monoclinic GeSi3 (P2/m)
functional: GFN1-xTB (tight binding)
remark: without LO-TO splitting
highest-frequency Γ mode without LO–TO splitting: 443 cm-1
experimental value: Si0.75Ge0.25 (diamond-type random alloy, Fd-3m): highest zone-centre phonon = 502 cm⁻¹ (film, 300 K, Raman scattering)

AlB2-type hafnium diboride (P6/mmm), -0.8% axial strain in the [0001] direction
functional: r²SCAN
average transverse strain: 0.146 %